First-principles data

SevenNet-l3i5 (machine-learned potential) gives Ca3HgO4 [P4/mmm, tetragonal] a C44 of 54.00 GPa, a Hill-averaged Poisson ratio of 0.275, a longitudinal acoustic velocity (polycrystalline average) of 5.656 km/s, a transverse acoustic velocity v_T in polycrystalline form of 3.150 km/s and a Debye temperature from elastic constants of 429.0 K.

PBE predicts that NbP [I4_1md, tetragonal] has a C44 of 99.18 GPa, a Hill-averaged Poisson ratio of 0.263, a longitudinal acoustic velocity (polycrystalline average) of 7.180 km/s, a transverse acoustic velocity v_T in polycrystalline form of 4.070 km/s and a Debye temperature from elastic constants of 535.0 K. Experiment gives it a C44 of 109 GPa (tetragonal non-centrosymmetric, single crystal, 77 K, ultrasound pulse-echo).

PET-MAD-S 1.6 (machine-learned potential) predicts that AuCuSn2 [R-3] has a C44 of 28.42 GPa.

EAM (force field) gives PdPtNi2 [R-3m, rhombohedral] a C44 of 50.37 GPa, a Hill-averaged Poisson ratio of 0.357, a longitudinal acoustic velocity (polycrystalline average) of 4.325 km/s, a transverse acoustic velocity v_T in polycrystalline form of 2.036 km/s and a Debye temperature from elastic constants of 291.1 K.

r²SCAN gives MoRu2Al [Fm-3m, cubic] a C44 of 120.7 GPa, a Hill-averaged Poisson ratio of 0.339, a longitudinal acoustic velocity (polycrystalline average) of 6.386 km/s, a transverse acoustic velocity v_T in polycrystalline form of 3.149 km/s and a Debye temperature from elastic constants of 436.0 K.

MACE-MPA-0 (machine-learned potential) gives SnPbGe2 [P-4m2, tetragonal] a C44 of 19.22 GPa.

PET-OMat-S (machine-learned potential) gives MgSnN2 [P3m1, trigonal] (keeping the MgGeN2 lattice) a C44 of 33.53 GPa, a Hill-averaged Poisson ratio of 0.393, a longitudinal acoustic velocity (polycrystalline average) of 7.032 km/s, a transverse acoustic velocity v_T in polycrystalline form of 2.959 km/s and a Debye temperature from elastic constants of 431.1 K.

PET-OMat-S (machine-learned potential) predicts that ZrVN2 [R-3m, rhombohedral] has a C44 of 160.4 GPa, a Hill-averaged Poisson ratio of 0.267, a longitudinal acoustic velocity (polycrystalline average) of 7.639 km/s, a transverse acoustic velocity v_T in polycrystalline form of 4.307 km/s and a Debye temperature from elastic constants of 650.5 K.

PET-MAD-S 1.6 (machine-learned potential) predicts that Mg5S4Te [I-4m2] has a C44 of 29.69 GPa, a Hill-averaged Poisson ratio of 0.330, a longitudinal acoustic velocity (polycrystalline average) of 5.601 km/s, a transverse acoustic velocity v_T in polycrystalline form of 2.822 km/s and a Debye temperature from elastic constants of 323.9 K.

PBEsol predicts that TiRu2Al [Fm-3m, cubic] (keeping the TiNi2Al lattice) has a C44 of 138.1 GPa, a Hill-averaged Poisson ratio of 0.328, a longitudinal acoustic velocity (polycrystalline average) of 7.499 km/s, a transverse acoustic velocity v_T in polycrystalline form of 3.797 km/s and a Debye temperature from elastic constants of 547.8 K.

PBEsol gives B2 CdAg a C44 of 57.98 GPa and a Hill-averaged Poisson ratio of 0.399.

MACE-MPA-0 (machine-learned potential) predicts that CoPdCu [P3m1, trigonal] has a C44 of 58.06 GPa, a Hill-averaged Poisson ratio of 0.323, a longitudinal acoustic velocity (polycrystalline average) of 5.054 km/s, a transverse acoustic velocity v_T in polycrystalline form of 2.585 km/s and a Debye temperature from elastic constants of 365.9 K.

rigid-ion Morse (force field) predicts that argutite (GeO2) has a C44 of 168.9 GPa, a Hill-averaged Poisson ratio of 0.256, a longitudinal acoustic velocity (polycrystalline average) of 9.014 km/s, a transverse acoustic velocity v_T in polycrystalline form of 5.164 km/s and a Debye temperature from elastic constants of 809.1 K. As measured, it has a C44 of 161.5 GPa (single crystal, ultrasonics), a Poisson's ratio of 0.26 (tetragonal, isotropic average), a longitudinal speed of sound of 8.56 km/s (rutile, 293 K, Hill average of single-crystal elastic constants, ultrasonic pulse), a transverse speed of sound of 4.9 km/s (rutile, 298 K) and a Debye temperature of 870 K (tetragonal).

EAM (force field) predicts that Ni2Pd [P-3m1, trigonal] has a C44 of 47.13 GPa, a Hill-averaged Poisson ratio of 0.336, a longitudinal acoustic velocity (polycrystalline average) of 4.662 km/s, a transverse acoustic velocity v_T in polycrystalline form of 2.319 km/s and a Debye temperature from elastic constants of 334.1 K.

LDA gives ZnSnO2 [I4mm, tetragonal] a C44 of 27.16 GPa.

rigid-ion Morse (force field) gives MgCoO2 [R-3m, rhombohedral] a C44 of 92.55 GPa, a Hill-averaged Poisson ratio of 0.252, a longitudinal acoustic velocity (polycrystalline average) of 7.651 km/s, a transverse acoustic velocity v_T in polycrystalline form of 4.408 km/s and a Debye temperature from elastic constants of 687.1 K.

PET-OMat-S (machine-learned potential) gives TaRuCoAl [P4mm, tetragonal] a C44 of 85.96 GPa, a Hill-averaged Poisson ratio of 0.317, a longitudinal acoustic velocity (polycrystalline average) of 5.348 km/s, a transverse acoustic velocity v_T in polycrystalline form of 2.766 km/s and a Debye temperature from elastic constants of 381.8 K.

MACE-MPA-0 (machine-learned potential) gives NbV2O6 [P-3m1] a C44 of 122.5 GPa.

SevenNet-0+D3(BJ) (machine-learned potential) predicts that beta-Sn3N4 has a C44 of 20.85 GPa, a Hill-averaged Poisson ratio of 0.383, a Vickers hardness (empirical model) of 4.224 GPa, a longitudinal acoustic velocity (polycrystalline average) of 5.066 km/s, a transverse acoustic velocity v_T in polycrystalline form of 2.208 km/s and a Debye temperature from elastic constants of 288.5 K. As measured, Sn3N4 (Fd-3m) has a Vickers hardness of 11 GPa (load 1 N).

PET-MAD-S 1.6 (machine-learned potential) predicts that V6AlSiC4 [P-6m2, hexagonal] has a C44 of 160.1 GPa.

MACE-MPA-0 (machine-learned potential) predicts that Ba2TiPbO6 [P4/mmm, tetragonal] has a C44 of 66.12 GPa.

PET-MAD-S 1.6 (machine-learned potential) predicts that TiTa2Nb3N6 [P3m1, trigonal] has a C44 of 203.9 GPa, a Hill-averaged Poisson ratio of 0.174, a longitudinal acoustic velocity (polycrystalline average) of 7.424 km/s, a transverse acoustic velocity v_T in polycrystalline form of 4.662 km/s and a Debye temperature from elastic constants of 694.1 K.

MACE-MPA-0 (machine-learned potential) predicts that Al6P2NAs3 [P31m, trigonal] has a C44 of 32.33 GPa, a Hill-averaged Poisson ratio of 0.328, a Vickers hardness (empirical model) of 5.082 GPa, a longitudinal acoustic velocity (polycrystalline average) of 6.352 km/s, a transverse acoustic velocity v_T in polycrystalline form of 3.216 km/s and a Debye temperature from elastic constants of 397.6 K.

MACE-MPA-0 (machine-learned potential) predicts that MnHfSi [P6_3/mmc, hexagonal] has a C44 of 69.21 GPa, a Hill-averaged Poisson ratio of 0.270, a longitudinal acoustic velocity (polycrystalline average) of 4.865 km/s, a transverse acoustic velocity v_T in polycrystalline form of 2.731 km/s and a Debye temperature from elastic constants of 363.6 K.